Calculated properties

Task: estimate the PET-OMAD-S (machine-learned potential) result for W2MoSi6 in C222 (remark: without LO-TO splitting).
Answer: highest Γ-point phonon frequency 410 cm^-1

Task: estimate the HSE06@PBE result for trigonal magnesium silicon nitride(11-20) surface in P3m1, no. 156 (9.3 Å thin film).
Answer: calculated VBM–CBM gap 3.0 eV
As measured, bulk MgSiN2 (Pna21) has a band gap of 5.6 eV (X-ray emission and absorption).

Q: What does PBE+D3(BJ) give for 3R-molybdenum disulphide?
A: The average electron effective mass is 0.61 m_e.
Measurements on MoS2 (P63/mmc) find an electron mass of 0.85 m_e (approximate, electron-doped surface layer, density of order 1e13 cm-2, ARPES).

Task: estimate the DFT (LDA) result for monoclinic hafnium titanate(0 1 0) surface in Pc, no. 7 (14.7 Å thin film).
Answer: electron affinity (EA) 5.0 eV

Q: What does DFT-PBEsol give for the (110) surface of half-Heusler NiMnSb in F-43m (10.4 Å film) (remark: doubtful: it includes the strain energy of another functional's geometry)?
A: The E_surf is 1.4 J m-2.

Q: What does DFT-PBE give for Zn5SSe2Te2 in R3m?
A: The lattice parameter a is 4.149 Å, the unit-cell edge length c is 50.75 Å, the calculated density is 5.084 g/cm³, the mean nearest-neighbour (NN) spacing is 2.483 Å and the closest atom–atom distance is 2.362 Å.

Q: What does rev-vdW-DF2 give for a free-standing 2D crystal of rhombohedral GeSb2STe3 in R3m, no. 160 (1 layer thick)?
A: The mean nearest-neighbour (NN) spacing is 2.911 Å, the thickness d from the bottommost to the topmost atom is 10.69 Å and the lattice parameter a is 4.150 Å.

Task: estimate the DFT-PBE result for marcasite FeS2 in Pnnm.
Answer: lattice parameter a 4.437 Å, b-axis lattice constant 5.411 Å, unit-cell edge length c 3.390 Å, calculated density 4.895 g/cm³, mean nearest-neighbour (NN) spacing 2.228 Å and closest atom–atom distance 2.228 Å
Experiment gives it a = 4.445, b = 5.425, c = 3.386 Å (diffraction, on the paper's own axes) and a density of 4.9 g/cm³ (marcasite).

Task: estimate the PBE+D3(BJ)+SOC result for the (10-10) surface of wurtzite AlAs in P63mc (7.0 Å film).
Answer: calculated min. direct gap 1.777 eV
Measurements on bulk AlAs (F-43m) find a smallest direct gap of 3.0 eV (approximate).

Task: estimate the DFT-PBEsol result for a neutral Ba vacancy defect (v_Ba) in hexagonal BaSn3 in P63/mmc, no. 194 (24 atoms/cell).
Answer: average outward displacement of the defect's nearest neighbors -0.114 Å and greatest distance moved by any host atom 0.132 Å

Q: What does HSE06@PBE give for a free-standing 2D crystal of α-arsenic tritelluride (2-layer)?
A: The valence band maximum below the vacuum level is 4.9 eV.

Task: estimate the DFT-r2SCAN result for trigonal GeSiCSn in P3m1, no. 156.
Answer: atomic volume 19 Å3/atom